First-principles data

Task: estimate the r2SCAN result for LiSnY (Pnma).
Answer: ΔEf -0.77 eV/atom

Q: What does r²SCAN+U give for F4GaMo (I4_1md)?
A: The maximum altermagnetic spin splitting is 0.23 eV, the average altermagnetic spin splitting is 0.071 eV and the E(lowest non-altermagnetic order) − E(lowest altermagnetic order) is 11.4 meV per magnetic atom.

Q: What does the RPA on the volume (on PBEsol's orbitals) give for barium disulfide (C2/c)?
A: The RPA atomic volume is 29.15 Å³ per atom.
In experiments on it, the volume is 29.04 Å³/atom (diffraction).

Task: estimate the r2SCAN result for Mn2ZrN4 (Fd-3m).
Answer: magnetization M 0.86 Bohr magnetons per atom

Task: estimate the PBE result for CaAl2ThO6 (Pmn21).
Answer: density ρ 6.51 g/cm³, ΔE vs. competing phases 59 meV atom⁻¹ and cohesive energy 6.61 eV/atom

Q: What does HSE06 give for BrClSn (Amm2)?
A: The theoretical band gap is 3.39 eV.

Q: What does r2SCAN give for Nd3Pt7Sb4 (C2/m)?
A: The mean atomic volume is 20.9 Å³ per atom.
When it is measured, the volume is 20.31 Å³/atom (diffraction).

Task: estimate the r2SCAN result for SrPt2AuGa2 (Cmmm).
Answer: mean atomic volume 19.2 Å³ per atom